Simulation summary

Within SCAN+rVV10, cuprous oxide (space group Pn$\bar{3}$m) is found to have a volume of 12.7 Å^3/atom. Measurements on it find a volume of 12.97 Å³/atom (diffraction).
NbNi5 (space group Cmmm) was studied in r2SCAN, where its Θ$_D$ (elastic) equals 468.3 K.